First-principles data

compound  symmetry  system  theory  result  measured
Na2Cu2ZnTe3  P63mc  -  r²SCAN  E_form -0.57 eV atom⁻¹  -
NaMn2AsTe  I4mm  -  r²SCAN+rVV10  mean atomic volume 24.1 Å^3/atom  -
Li3GdBr6  C2/m  -  PBE  density 3.93 g/cm3; energy above the convex hull of competing phases 28 meV per atom; E_coh per atom 3.36 eV atom⁻¹  -
Na2CuBr4  C2/m  -  r²SCAN  E_form -1.19 eV atom⁻¹  -
Ba2PbSnO6  Fm-3m  -  PBEsol  mean atomic volume 14.8 Å^3/atom  -
GaSeBr  Pnma  gap: HSE06, wavelength: 589, thickness: 500  r²SCAN+rVV10 with independent particles and HSE06's gap, at 589 nm  n at 589 nm (for ħω < direct Eg) 2.37; birefringence Δn at 589 nm for a photon energy below the direct gap 0.064  -
Sr5CaSn3  Imm2  -  r²SCAN  net spin moment 0.00 μB/atom  -
RbCu3O2  P-3m1  -  HSE06  calculated band gap 2.75 eV  -
Ba(IO3)2  P-3  -  HSE06  calculated band gap 5.30 eV  -
MnO(OH)  Pmn21  -  r²SCAN+rVV10  E_form -1.73 eV atom⁻¹  MnO(OH) (monoclinic, P21/c): formation enthalpy = -577 kJ/mol (298 K)
Rb2LiAlH6  P-3m1  -  r²SCAN  density 2.41 g/cm3; energy above the convex hull of competing phases -19 meV per atom; E_coh per atom 2.43 eV atom⁻¹  -
LiLa(CO3)2  C2/c  -  r²SCAN+rVV10  net spin moment 0.00 μB/atom  -
SrZrSe3  Pnma  -  r²SCAN+D3  net spin moment 0.00 μB/atom  -
Ni2Cu3Zn2  R-3m  -  r²SCAN  E_form -0.07 eV atom⁻¹  -
PbHfF7  P1  -  r²SCAN  net spin moment 0.00 μB/atom  -
Li2NiGe  F-43m  -  r²SCAN  net spin moment 0.00 μB/atom  -
Tl2CaO2  R-3m  -  r²SCAN  density 8.14 g/cm3; E_coh per atom 4.09 eV atom⁻¹  -
KLiWCl6  Pmmm  -  r²SCAN+rVV10  E_form -1.46 eV atom⁻¹  -
BeTa2O6  P42/mnm  -  HSE06  calculated band gap 4.13 eV  -
Ca2AuN  Cmcm  -  r²SCAN+rVV10  mean atomic volume 19.4 Å^3/atom  volume = 19.89 Å³/atom (diffraction)
Mn4O3F5  Imm2  -  r²SCAN  net spin moment 0.00 μB/atom  -
LiMnFeCl6  Pnn2  -  r²SCAN+U  largest atomic magnetic moment 4.44 μ_B; net magnetization 0.00 T; energy advantage of parallel spin alignment over the best alternative arrangement -71.2 meV per magnetic atom  -
K2Sc2GeTe5  R3m  -  HSE06  calculated direct band gap 2.03 eV  -
Tl3PaTe4  I-43m  -  HSE06  calculated band gap 0.71 eV  -
RbBO2  R-3c  -  r²SCAN  mean atomic volume 16.1 Å^3/atom  volume = 16.12 Å³/atom (293 K, diffraction)
Cs2TlBiBr6  P-3m1  -  r²SCAN+rVV10  net spin moment 0.00 μB/atom  -
CuPN2  I-42d  -  PBE  mean atomic volume 9.8 Å^3/atom  -
rhombohedral La2NiMnO6  R-3  transition: Curie  PBE+U linear response, Monte Carlo  Curie point from linear-response theory 310 K  La2NiMnO6 (double perovskite): Curie temperature = 275 K
ScMnB4  Cmmm  -  r²SCAN  density 4.51 g/cm3; E_coh per atom 6.04 eV atom⁻¹; total DOS at the Fermi energy 0.25 per eV per atom  -
PbThF6  P-6m2  -  r²SCAN+rVV10  E_form -3.73 eV atom⁻¹  -
La2MoO6  Ccce  -  PBE  density 5.67 g/cm3; E_coh per atom 6.67 eV atom⁻¹  -
U2WC3  P63/mmc  -  r²SCAN  density 14.91 g/cm3; energy above the convex hull of competing phases 74 meV per atom; E_coh per atom 7.22 eV atom⁻¹; total DOS at the Fermi energy 0.67 per eV per atom  -